Simulation summary

Calculations on YMoN3 [Pna21] with G₀W₀@r2SCAN yield a fast impact-ionisation onset E_onset (electrons, G0W0) of 5.24 eV, a G0W0 onset energy for rapid impact ionization by hot holes of 3.1 eV, a one-shot GW lifetime of electrons 15 eV above the bottom of the conduction band of 0.67 fs and a theoretical G₀W₀ bandgap E_g entering the impact ionisation rates of 1.94 eV.

Calculations on the (112) surface of TbAu2Si2 [I4/mmm] with r2SCAN yield an E_surf of 1.1 J m⁻².

Calculations on the (111) surface plane of chalcopyrite copper indium diselenide [I-42d] with r2SCAN+rVV10 yield an E_surf of 0.7 J m⁻².

With Boltzmann equation in r2SCAN, with Al's mass set to 80, we obtain for Sm2AlS [Cmcm] (temperature: 300, mass of: Al, mass: 80.0) (remark: without scattering by electrons; metallic, and in good metals electrons carry most of the heat; the lattice part leaves out scattering by electrons, so may be too high) a r2SCAN Boltzmann-transport lattice thermal conductivity κ_lat at 300 K, averaged over x, y and z, with the mass of one element artificially changed of 5.50 W/mK, a maximum directional κ_L at 300 K from the r2SCAN phonon Boltzmann transport equation with one element's mass modified of 7.09 W/mK, a smallest principal component of the lattice thermal conductivity tensor at 300 K from the Boltzmann transport equation with r²SCAN and a modified mass for one element of 3.47 W/mK, a ratio of κ_ph along the most conductive direction to that along the least conductive at 300 K with one element assigned a different mass (Boltzmann transport, r²SCAN meta-GGA) of 2.04, a mean phonon thermal conductivity of the isotopically pure crystal at 300 K from the Boltzmann transport equation in r2SCAN, with the mass of one element altered of 5.72 W/mK and a BTE-calculated LTC along the a axis at 300 K using r2SCAN with one element assigned a different mass of 5.94 W/mK.

With r2SCAN, from the Fermi surface, we obtain for TiMoRe2 [Fm-3m] a mean plasma energy ħω_p of 3.95 eV.

Calculations on B2 zirconium cobalt [Pm-3m] with r2SCAN yield a modulus of elasticity in shear of 67 GPa and a Young's modulus (Y) of 173 GPa. As measured, ZrCo (Pm-3m) has a shear modulus of 49.2 GPa (polycrystal, 296 K, ultrasonic) and a Young's modulus of 132 GPa (polycrystal, 296 K, ultrasonic).

Calculations on Ni11NbO8(BO3)4 [C2/c] with r2SCAN+U yield a Λ_50 (r2SCAN+U phonon BTE, 300 K) of 65.6 nm and a four-phonon contribution to the total scattering rate of heat-carrying phonons at 300 K (BTE, r2SCAN+U) of 3.4 %.

With r2SCAN+rVV10, we obtain for the (0001) surface plane of Ga3Se [R-3m] an E_surf of 0.5 J m⁻².

With G₀W₀@r2SCAN, we obtain for MgBi2 [Fd-3m] a τ_e at 2 eV (G₀W₀) of 7.0 fs, a G0W0 electron inelastic mean free path at 2 eV of 6.2 nm, a G0W0 electron inelastic mean free path at 5 eV of 1.08 nm, a G0W0 hole lifetime at 2 eV of 6.7 fs and a G0W0 hole inelastic mean free path at 2 eV of 6.2 nm.

With r2SCAN, we obtain for SrMg3SnN4 [Cm] a B_0 of 106 GPa.

With r2SCAN, we obtain for ScTe [P63/mmc] a density of 5.64 g cm⁻³, an energy relative to competing phases of 19 meV atom⁻¹, a cohesive energy of 4.47 eV atom⁻¹ and an electronic density of states at the Fermi level N(E_F) of 0.59 per eV per atom. When ScTe (hexagonal, P63/mmc) is measured, the density is 5.65 g/cm³ (298 K).

With r2SCAN, we obtain for the (001) surface of Ta2Cr2C3 [C2/m] an E_vac − E_F of 4.0 eV.